CaPd2As2 [I4/mmm] by PBEsol => resistivity times mean free path, ρλ (along c) 10.31 10⁻¹⁶ Ω m²
ordered In0.75Al0.25P [P-43m], biaxial ε_∥ = -2.4%, (001) plane by GW (G0W0 from PBEsol) => theoretical band gap 1.8 eV; vs measured: In0.75Al0.25P (alloy, P63mc): band gap = 2.05 eV (nanostructure, 300 K, cathodoluminescence)